With hybrid DFT (HSE06), we obtain for GeNb2Te2Se2 (space group P2_1/c) a theoretical least direct gap of 0.48 eV and a theoretical band gap with spin-orbit coupling of 0.17 eV.

Calculations on Ga2Si2O7 (space group C2/m) with hybrid DFT (HSE06) yield a theoretical least direct gap of 5.74 eV, a theoretical band gap with spin-orbit coupling of 5.74 eV, a density of 4.47 g/cm³ and an energy above competing phases of 75 meV/atom.

Calculations on Ag3TaS4 (space group P-43m) with hybrid DFT (HSE06) yield a theoretical least direct gap of 2.41 eV and a theoretical band gap with spin-orbit coupling of 1.70 eV.

Calculations on Hf2Ni2SnGe (space group P-4m2) with hybrid DFT (HSE06) yield a theoretical least direct gap of 0.57 eV and a theoretical band gap with spin-orbit coupling of 0.50 eV.

With hybrid DFT (HSE06), we obtain for GaAl4As5 (space group Cmc21) a theoretical least direct gap of 2.32 eV and a theoretical band gap with spin-orbit coupling of 2.05 eV.

Calculations on tantalum pentoxide (space group I4/mmm) with hybrid DFT (HSE06) yield a theoretical least direct gap of 2.99 eV and a theoretical band gap with spin-orbit coupling of 2.50 eV. In experiments on Ta2O5 (Amm2), the band gap is 4.0 eV (powder, diffuse reflectance). In experiments on Ta2O5 (phase not stated), the band gap is 4.0 eV (approximate).

With hybrid DFT (HSE06), we obtain for Sr4MgTe5 (space group I4) a theoretical least direct gap of 2.82 eV and a theoretical band gap with spin-orbit coupling of 2.29 eV.

With DFT (r2SCAN), we obtain for AgAuO2 (space group P2_1/c) a theoretical least direct gap of 1.07 eV.

Calculations on PbZn2GeO6 (space group R3) with hybrid DFT (HSE06) yield a theoretical least direct gap of 2.46 eV and a theoretical band gap with spin-orbit coupling of 2.40 eV.

With hybrid DFT (HSE06), we obtain for NaSbTe3O12·H2O (space group P1) a theoretical least direct gap of 2.11 eV and a theoretical band gap with spin-orbit coupling of 2.09 eV.

Calculations on MgZnTe2 (space group P3m1) with hybrid DFT (HSE06) yield a theoretical least direct gap of 1.88 eV and a theoretical band gap with spin-orbit coupling of 1.63 eV.

With hybrid DFT (HSE06), we obtain for HgZn2Be2S5 (space group Cmc2_1) a theoretical least direct gap of 3.37 eV.

Calculations on germanium ditelluride (space group P2_1/c) with r2SCAN+rVV10 yield a theoretical least direct gap of 0.71 eV.

Calculations on Na4Mg3CdH12 (space group P-1) with hybrid DFT (HSE06) yield a theoretical least direct gap of 3.24 eV and a theoretical band gap with spin-orbit coupling of 3.24 eV.

With hybrid DFT (HSE06), we obtain for TlScSiSeS3 (space group P2_1) a theoretical least direct gap of 3.04 eV and a theoretical band gap with spin-orbit coupling of 2.94 eV.

With hybrid DFT (HSE06), we obtain for Cd31CmPTe23S8 (space group Cm) a theoretical least direct gap of 1.51 eV.

Calculations on Al3O3(PO4) (space group C2) with hybrid DFT (HSE06) yield a theoretical least direct gap of 6.37 eV.

With hybrid DFT (HSE06), we obtain for antimony trioxide (space group P2_1/c) a theoretical least direct gap of 3.88 eV and a theoretical band gap with spin-orbit coupling of 3.79 eV. As measured, Sb2O3 (orthorhombic, Pccn) has an optical gap of 3.3 eV. As measured, Sb2O3 (phase not stated) has a band gap of 4.2 eV.

Calculations on Ba3PO2N2H (space group C2/c) with hybrid DFT (HSE06) yield a theoretical least direct gap of 3.68 eV and a theoretical band gap with spin-orbit coupling of 3.66 eV.

Calculations on K4Ag2Se (space group I-42d) with hybrid DFT (HSE06) yield a theoretical least direct gap of 1.62 eV and a theoretical band gap with spin-orbit coupling of 1.54 eV.

With hybrid DFT (HSE06), we obtain for Ca2YAgAsBr5 (space group P3m1) a theoretical least direct gap of 1.61 eV and a theoretical band gap with spin-orbit coupling of 1.11 eV.

With hybrid DFT (HSE06), we obtain for Zn3TeI4 (space group I-4m2) a theoretical least direct gap of 3.03 eV and a theoretical band gap with spin-orbit coupling of 2.71 eV.

Calculations on Li3La3Sb4 (space group I-43d) with hybrid DFT (HSE06) yield a theoretical least direct gap of 0.58 eV and a theoretical band gap with spin-orbit coupling of 0.41 eV.

Calculations on Mg32TeSe25S6 (space group R3m) with hybrid DFT (HSE06) yield a theoretical least direct gap of 2.58 eV.